Sr3Zr2SnO9 in P4/mmm, on the lattice of Sr3Ti2SnO9
functional: TPSS
electron band mass: 0.49 mₑ

beta-BiI
functional: r2SCAN+rVV10
electron band mass: 0.17 mₑ
experimental value: electron mass = 0.15 m_e (2.6e+18 carriers per cm³, in the basal plane, Shubnikov-de Haas cyclotron mass)

Sr4ZrTi3O12 in Pmmm, +0.5% biaxial strain in the (010) plane
functional: DFT (r2SCAN)
electron band mass: 0.67 mₑ

Al5AsSb4 in R3m
functional: WC
electron band mass: 0.11 mₑ

sodium silver tantalum oxide (NaAgTa$_{2}$O$_{6}$) in R3, 2 GPa
functional: AM05
electron band mass: 0.45 mₑ

gallium aluminum arsenide (GaAl$_{3}$As$_{4}$) in Cm, [001], [010] shear strain component = +1.5%
functional: GLLB-SC
electron band mass: 0.17 mₑ

magnesium zinc oxide (MgZn$_{3}$O$_{4}$) in Cc, -3% (001) biaxial strain
functional: GLLB-SC
electron band mass: 0.30 mₑ

CsSr2AsI2 in P-6m2
functional: rSCAN
electron band mass: 0.33 mₑ

sodium lithium zinc sulfide (Na$_{3}$LiZn$_{2}$S$_{4}$) in Imm2, ε_[100] = +2.4%, uniaxial
functional: DFT (PBEsol)
electron band mass: 0.22 mₑ

Cs2Sn2Cl3Br3 in P4mm, +1.6% biaxial strain in the (110) plane
functional: DFT (PBEsol)
electron band mass: 0.38 mₑ

NaLaSn2O6 in C2/m
functional: DFT (PBE)
electron band mass: 0.45 mₑ

WMoS4 in P-6m2
functional: rev-vdW-DF2
electron band mass: 0.58 mₑ

scandium indium oxide (ScInO$_{3}$) in R3c
functional: DFT (r2SCAN)
electron band mass: 0.41 mₑ

HfLaNO$_{2}$ in I2$_{1}$2$_{1}$2$_{1}$
functional: DFT (PBEsol)
electron band mass: 0.63 mₑ

Cd$_{2}$HgS$_{2}$Se in Imm2
functional: DFT (PBE)
remark: doubtful: the gap is so narrow that the bands may be inverted
electron band mass: 0.04 mₑ

magnesium cadmium tin oxide (MgCdSn$_{2}$O$_{4}$) in Pm
functional: DFT (LDA)
electron band mass: 0.42 mₑ